First-principles data

At the r²SCAN level, zinc manganese oxide (Zn2Mn3O8) (P4332, cubic) (remark: the magnetic order is undecided) shows a maximum local moment m_max of 2.42 μ_B, a μ_0M_s of 0.00 T and a lowest energy among non-FM spin configurations, referenced to FM of -1.6 meV per magnetic atom.
According to r²SCAN, the Ti-Tc-Co compound Ti2TcCo (Fm-3m, cubic) has a maximum local moment m_max of 1.01 μ_B, a μ_0M_s of 0.00 T, an abs(P(EF)) of 0.00 % and a lowest energy among non-FM spin configurations, referenced to FM of -28 meV per magnetic atom.
According to r2SCAN+rVV10, the Co-Pd compound Co3Pd5 (P4/mmm, tetragonal) has a maximum local moment m_max of 2.24 μ_B, a μ_0M_s of 0.85 T, an abs(P(EF)) of 62 % and a lowest energy among non-FM spin configurations, referenced to FM of 20 meV per magnetic atom.
Measurements on ZrFe2 (Fd-3m) find a net moment of 1.05 μB/atom (at 4.2 K). Measurements on ZrFe2 (MgCu2 type, Fd-3m) find an ordered moment of 1.56 μB (for Fe). At the r²SCAN level, C36 ZrFe2 (P63/mmc, hexagonal) shows a maximum local moment m_max of 2.60 μ_B, a μ_0M_s of 0.94 T, an abs(P(EF)) of 10 % and a lowest energy among non-FM spin configurations, referenced to FM of 67 meV per magnetic atom.
At the r2SCAN+U level, CuAs2O6 (C2/m, monoclinic) shows a maximum local moment m_max of 0.78 μ_B, a μ_0M_s of 0.00 T and a lowest energy among non-FM spin configurations, referenced to FM of -7 meV per magnetic atom.
At the r2SCAN+rVV10 level, Na2Cu(C3H2O3N3)4·6H2O (P-1, triclinic) (remark: the magnetic order is undecided) shows a maximum local moment m_max of 0.66 μ_B, a μ_0M_s of 0.02 T and a lowest energy among non-FM spin configurations, referenced to FM of 0.0 meV per magnetic atom.
At the r²SCAN level, barium vanadium oxide (Ba2VO4) (P21/c, monoclinic) (remark: the magnetic order is undecided) shows a maximum local moment m_max of 0.67 μ_B, a μ_0M_s of 0.10 T and a lowest energy among non-FM spin configurations, referenced to FM of 0.0 meV per magnetic atom.
According to r²SCAN, iron aluminum germanide (Fe6AlGe) (P4/mmm, tetragonal) has a maximum local moment m_max of 2.70 μ_B, a μ_0M_s of 1.80 T, an abs(P(EF)) of 34 % and a lowest energy among non-FM spin configurations, referenced to FM of 138 meV per magnetic atom.
According to r2SCAN+rVV10, Cs8Cu16PdV7Se32 (P1, triclinic) (remark: the magnetic order is undecided) has a maximum local moment m_max of 0.21 μ_B and a μ_0M_s of 0.01 T.
At the HSE06 level, manganese iron chromium oxide (Mn16FeCr7O32) (P-1, triclinic) (remark: the magnetic order is undecided) shows a maximum local moment m_max of 4.03 μ_B, a μ_0M_s of 0.34 T and a lowest energy among non-FM spin configurations, referenced to FM of -54 meV per magnetic atom.
At the r²SCAN level, the Mn-Co-Ga compound Mn3Co4Ga (I4/mmm, tetragonal) shows a maximum local moment m_max of 3.12 μ_B, a μ_0M_s of 1.55 T, an abs(P(EF)) of 72 % and a lowest energy among non-FM spin configurations, referenced to FM of 92 meV per magnetic atom.
At the r2SCAN+rVV10 level, calcium europium magnesium nitride (Ca2Eu2Mg2N) (I41/amd, tetragonal) shows a maximum local moment m_max of 6.65 μ_B, a μ_0M_s of 0.89 T, an abs(P(EF)) of 46 % and a lowest energy among non-FM spin configurations, referenced to FM of 18 meV per magnetic atom.
At the r²SCAN level, Cu16Zn8Sn7WS32 (I-4) (remark: the magnetic order is undecided) shows a maximum local moment m_max of 0.95 μ_B, a μ_0M_s of 0.02 T and a lowest energy among non-FM spin configurations, referenced to FM of 0.0 meV per magnetic atom.
At the r²SCAN level, cerium aluminum germanide (Ce2AlGe6) (C2/m, monoclinic) shows a maximum local moment m_max of 0.95 μ_B, a μ_0M_s of 0.00 T, an abs(P(EF)) of 0.00 % and a lowest energy among non-FM spin configurations, referenced to FM of -5 meV per magnetic atom.
According to r2SCAN+U, calcium niobium vanadium oxide (Ca3NbV12O32) (C2/m, monoclinic) (remark: the magnetic order is undecided) has a maximum local moment m_max of 1.42 μ_B, a μ_0M_s of 0.13 T, an abs(P(EF)) of 100 % and a lowest energy among non-FM spin configurations, referenced to FM of 0.0 meV per magnetic atom.
According to r²SCAN, Ti5Fe4Cu (P4/mmm) (remark: the magnetic order is undecided) has a maximum local moment m_max of 1.43 μ_B, a μ_0M_s of 0.03 T and an abs(P(EF)) of 2 %.
According to r²SCAN, calcium niobium vanadium fluoride (Ca7Nb8VF48) (P-1, triclinic) (remark: the magnetic order is undecided) has a maximum local moment m_max of 2.14 μ_B, a μ_0M_s of 0.12 T and a lowest energy among non-FM spin configurations, referenced to FM of 0.0 meV per magnetic atom.
According to r²SCAN, the U-Ni compound UNi5 (F-43m, cubic) has a maximum local moment m_max of 0.81 μ_B, a μ_0M_s of 0.02 T, an abs(P(EF)) of 68 % and a lowest energy among non-FM spin configurations, referenced to FM of 11 meV per magnetic atom.
At the HSE06 level, CaLa8Sc7O24 (P-1) (remark: the magnetic order is undecided) shows a maximum local moment m_max of 0.31 μ_B and a μ_0M_s of 0.02 T.
At the r²SCAN level, ferric titanate (Fe2TiO5) (Cmcm, orthorhombic) shows a maximum local moment m_max of 3.77 μ_B, a μ_0M_s of 0.00 T and a lowest energy among non-FM spin configurations, referenced to FM of -183 meV per magnetic atom.
According to B3LYP, calcium zinc platinum oxide (Ca7Zn24PtO32) (P1, triclinic) has a maximum local moment m_max of 0.78 μ_B and a μ_0M_s of 0.03 T.
At the r²SCAN level, Ba3Mn2O8 (R-3m) shows a maximum local moment m_max of 1.44 μ_B, a μ_0M_s of 0.00 T and a lowest energy among non-FM spin configurations, referenced to FM of -3 meV per magnetic atom.
At the r²SCAN level, the Pd-Au compound Pd8Au3 (C2/m, monoclinic) (remark: the magnetic order is undecided) shows a maximum local moment m_max of 0.29 μ_B, a μ_0M_s of 0.14 T, an abs(P(EF)) of 49 % and a lowest energy among non-FM spin configurations, referenced to FM of 3 meV per magnetic atom.
According to HSE06, TlV4O8 (Cm) has a maximum local moment m_max of 1.49 μ_B, a μ_0M_s of 0.40 T and a lowest energy among non-FM spin configurations, referenced to FM of 1 meV per magnetic atom.
At the r2SCAN+U level, cubic spinel cadmium chromite shows a maximum local moment m_max of 2.49 μ_B, a μ_0M_s of 0.87 T and a lowest energy among non-FM spin configurations, referenced to FM of 2 meV per magnetic atom.
According to r²SCAN, calcium manganese nitride (Ca8Mn3N8) (C2/m, monoclinic) has a maximum local moment m_max of 3.20 μ_B, a μ_0M_s of 0.04 T, an abs(P(EF)) of 99 % and a lowest energy among non-FM spin configurations, referenced to FM of -18 meV per magnetic atom.
At the r²SCAN level, Ba2YIrO6 (Fm-3m) shows a maximum local moment m_max of 0.85 μ_B, a μ_0M_s of 0.16 T, an abs(P(EF)) of 100 % and a lowest energy among non-FM spin configurations, referenced to FM of 45 meV per magnetic atom.
At the HSE06 level, barium yttrium iron oxide (BaYFe2O5) (Pmma, orthorhombic) shows a maximum local moment m_max of 3.78 μ_B, a μ_0M_s of 0.00 T and a lowest energy among non-FM spin configurations, referenced to FM of -164 meV per magnetic atom.
At the r2SCAN+U level, CsCrV2O7 (P2/c) (remark: the magnetic order is undecided) shows a maximum local moment m_max of 2.37 μ_B, a μ_0M_s of 0.24 T and a lowest energy among non-FM spin configurations, referenced to FM of 0.0 meV per magnetic atom.
At the r2SCAN+rVV10 level, chromium vanadium selenide (CrVSe3) (R-3, rhombohedral) shows a maximum local moment m_max of 2.95 μ_B, a μ_0M_s of 0.24 T, an abs(P(EF)) of 100 % and a lowest energy among non-FM spin configurations, referenced to FM of -11 meV per magnetic atom.
At the r²SCAN level, barium lead nitride (Ba3PbN) (P63/mmc, hexagonal) shows a maximum local moment m_max of 0.42 μ_B, a μ_0M_s of 0.06 T, an abs(P(EF)) of 60 % and a lowest energy among non-FM spin configurations, referenced to FM of 9 meV per magnetic atom.
According to r²SCAN, bismuth tantalum tungsten oxide (Bi3Ta12WO36) (P1, triclinic) (remark: the magnetic order is undecided) has a maximum local moment m_max of 1.29 μ_B, a μ_0M_s of 0.05 T and a lowest energy among non-FM spin configurations, referenced to FM of 0.0 meV per magnetic atom.